monoclinic Li₄H₃O₃I in P2₁/m / PW91 / θD^el 271.4 K
wurtzite InP in P63mc / GGA-PBE / θD^el 289.3 K [lab value: InP (F-43m): Debye temperature 425 K (quoted as acoustic-phonon Debye temperature, approximate)]
trigonal LiYOS in P3m1 / GGA-PBE / θD^el 362.1 K
tetragonal TiSiC₂ in P4̄m2 / GGA-PBE / θD^el 616.1 K
trigonal GaBAs₂ in P3m1 / GGA-PBEsol / θD^el 421.4 K
monoclinic B₂NP in Cm / MACE-MPA-0 (machine-learned potential) / θD^el 927.6 K
TiTaCN in P4/mmm / GGA-PBEsol / θD^el 691.9 K
tetragonal PbTiO3 in P4mm / PET-OMAD-S (machine-learned potential) / θD^el 329.3 K [lab value: Debye temperature 337 K (polycrystal, calorimetric, specific heat)]
rhombohedral Ga₄AlAs₅ in R3m / MACE-MPA-0 (machine-learned potential) / θD^el 307.2 K
B11 AgZr / GGA-PBEsol / θD^el 311.0 K
InGaAs2 in Cm / GGA-PBE (remark: doubtful) / θD^el 268.3 K
wurtzite AlSb / r²SCAN+D3(BJ) / θD^el 294.9 K [lab value: AlSb (F-43m): Debye temperature 292 K]
orthorhombic Ga₃InSb₄ in Pmm2 / PET-OMAD-S (machine-learned potential) / θD^el 221.5 K
marcasite-type FeSe2 in Pnnm / GGA-PBE / θD^el 459.7 K [lab value: Debye temperature 366 K (calorimetric)]
trigonal Mg₂CaSb₂ in P3̄m1 / r²SCAN+D4 / θD^el 301.3 K
hexagonal Hf₂N₂S in P6₃/mmc / r²SCAN / θD^el 390.6 K
trigonal HgO in P3₁21 / GGA-PBE / θD^el 124.6 K
orthorhombic Al₄PAs₂Sb in Amm2 / PET-OMat-S (machine-learned potential) / θD^el 363.5 K
YGaO3 in P3m1 / GGA-PBE / θD^el 398.7 K
wurtzite AlAs in P6₃mc / GGA-PBE / θD^el 378.2 K [lab value: AlAs (F-43m): Debye temperature 416 K (single crystal)]
tetragonal TiSnPb₂O₆ in P4mm / GGA-PBEsol (remark: doubtful) / θD^el 355.2 K
chalcopyrite InLiTe₂ in I4̄2d / GGA-PBEsol / θD^el 153.0 K
hexagonal La₂SSe₂ in P6̄m2 / PBE+D4 / θD^el 153.8 K
GeS in Fm-3m / LDA / θD^el 438.4 K